According to MS2, AuGe2 (Fm-3m) has a calculated band-gap energy of 0.00 eV. According to HSEsol, LaNbO8Si2(100) (I-4m2, No. 119) (6.9 Å slab) has a calculated band-gap energy of 4.05 eV. At the WC level, the (0001) surface of Mo3TlSe3 (P63/m) (6.7 Å film) shows a calculated band-gap energy of 0.00 eV. As measured, bulk Mo3TlSe3 (P63/m) has a band gap of 0 eV (a metal, no gap). According to DFT-PBEsol, gamma-copper(I) bromide has a calculated band-gap energy of 0.40 eV. In experiments on CuBr (F-43m), the band gap is 3.07 eV.